DFT results

BiScSe3 (P21/m) was studied in r2SCANh, where its calculated smallest direct band-gap energy E_g,dir equals 1.93 eV, its calculated E_g (with SOC) equals 1.02 eV, its density equals 5.81 g/cm^3 and its formation energy with respect to competing phases equals 26 meV/atom.
Within HSE06, Zn5Se4S (R3m) is found to have a calculated energy gap of 2.5 eV. Measurements on ZnS0.2Se0.8 (P63mc) find a band gap of 2.84 eV (nanostructure, UV-vis absorption edge).
Ga2Te3 (Cc) was studied in r2SCAN+rVV10, where its density equals 5.56 g/cm^3, its formation energy with respect to competing phases equals -4 meV/atom and its crystal binding energy relative to isolated atoms equals 3.10 eV per atom. Experiment gives Ga2Te3 (F-43m) a cohesive energy of 3.04 eV per atom (heats of formation). Experiment gives Ga2Te3 (cubic, F-43m) a density of 5.57 g/cm³ (298 K).
Pb4Zr3TiO12 (I4mm) was studied in r2SCAN, where its ε_elec from r2SCAN equals 5.62.
LiPtSb2 (P-3m1) was studied in r2SCAN+rVV10, where its density equals 8.78 g/cm^3, its formation energy with respect to competing phases equals 44 meV/atom, its crystal binding energy relative to isolated atoms equals 3.90 eV per atom and its electronic DOS g(E_F) equals 0.27 per eV per atom.
Within r2SCAN, the (10-10) face of Bi3CuZr5 (P63/mcm) is found to have a surface energy γ of 1.0 J m⁻².
Within r2SCAN, without spin-orbit coupling, over all directions, Cu7AsS6 (P213) is found to have an electron band mass of 0.40 mₑ.
Cl5GdNa2 (Pnma) was studied in an estimate of Ce³⁺'s light (r2SCAN+U ΔSCF and a learned potential's force constants), where its estimated ΔE_Stokes(Ce³⁺) equals 0.12 eV and its estimated FWHM of each of the two Ce³⁺ emission bands at 300 K equals 133 meV.